We ran r²SCAN on Ti6C5Sb (P63/mmc) and found that its V/N is 11.6 Å³ per atom.
We ran r²SCAN on Al2Cr3O12 (R-3) and found that its V/N is 13.9 Å³ per atom.
We ran r²SCAN on NaHf3TaC3S2 (R3m) and found that its V/N is 14.5 Å³ per atom.
When DyTaO4 (P2/c) is calculated with r²SCAN, the V/N is 12.2 Å³ per atom. Experiment gives it a volume of 12.36 Å³/atom (diffraction).